Computed values

In3AlP4 (space group I-42m), Pb substituting for In (site 1 of 2), 1 in 12
functional: MGGAC
calculated width of the largest electronic gap close to EF: 1.230 eV
calculated HOMO-LUMO energy gap ΔEHL: 0.000 eV
experiment: In3AlP4 (alloy, P63mc): band gap = 2.05 eV (nanostructure, 300 K, cathodoluminescence)